Calculated properties

| Compound | Space group | Case | Method | Remark | V/N [Å³/atom] | experimental value |
|---|---|---|---|---|---|---|
| weberite-type TaY3O7 | C2221 | under uniaxial strain of +1% in the [010] direction | CHGNet 0.3.0 (machine-learned potential) | - | 13.8 | unstrained TaY3O7 (C2221): volume = 13.17 Å³/atom (diffraction) |
| fluorite-type Ga2Au | - | - | r²SCAN | - | 19.0 | volume = 18.57 Å³/atom (diffraction) |
| Mg4Si3GeN8 | P1 | - | SevenNet-0+D3(BJ) (machine-learned potential) | - | 10.9 | - |
| Si3C | P-4m2 | - | r2SCAN+rVV10 | - | 14.6 | - |
| WS3 | Pm-3m | - | GGA-PBEsol | - | 25.0 | - |
| HfRb4Se4 | P-43m | - | MACE-MPA-0 (machine-learned potential) | - | 37.5 | - |
| ordered Zr0.25Ti0.75N | Pm-3m | under uniaxial strain of +1% in the [001] direction | MACE-MPA-0 (machine-learned potential) | - | 10.5 | - |
| Ta3Nb3C2N4 | Cm | +2% biaxial strain in the (001) plane | PET-OMat-S (machine-learned potential) | - | 11.2 | - |
| Ru9Nb2Ta | Cmmm | -0.8% isotropic strain within the (100) plane | GGA-PBEsol | - | 14.1 | - |
| Ni2CoFe | F-43m | - | EAM (force field) | - | 11.3 | - |
| Al4P2AsSb | Pmm2 | under uniaxial strain of +2% in the [010] direction | PBE+D3 | - | 23.5 | - |
| ZnSn2O5 | Cmcm | - | MACE-MPA-0 (machine-learned potential) | - | 13.5 | - |
| SiC | P-6m2 | - | LDA | - | 10.6 | SiC (R3m): volume = 10.35 Å³/atom (diffraction) |
| klockmannite CuSe | P63/mmc | +3% isotropic strain within the (0001) plane | GGA-PBE | - | 21.6 | unstrained CuSe (P63/mmc): volume = 19.31 Å³/atom (diffraction) |
| TaWRu3Co3 | P4mm | -1.5% biaxial strain in the (001) plane | revTPSS | - | 12.6 | - |
| Mo2NbTaS8 | Imm2 | -1% isotropic strain within the (010) plane | PBE+D3(BJ) | - | 17.7 | - |
| hexagonal GaTe | P63/mmc | - | PBE+D3(BJ) | - | 29.9 | GaTe (C2/m): volume = 29.94 Å³/atom (diffraction) |
| Mn3C | Cmcm | at 6 GPa | GGA-PBE | doubtful | 8.9 | - |
| TaTi3Si4 | Pmmm | -0.8% biaxial strain in the (001) plane | LDA | - | 14.1 | - |
| VTaO5 | Pm | - | GGA-PBE | - | 12.9 | VTaO5 (Pnma): volume = 16.19 Å³/atom (diffraction) |
| Li2InSb | P4/mmm | +1.6% biaxial strain in the (001) plane | PET-OMat-S (machine-learned potential) | - | 20.8 | - |
| Al2NiTi | Pmn21 | - | GGA-PBEsol | - | 14.0 | - |
| VInP2I2 | P-6m2 | - | PBE+D3(BJ) | - | 25.1 | - |
| Sn8AuNi | C222 | - | PW91 | - | 25.3 | - |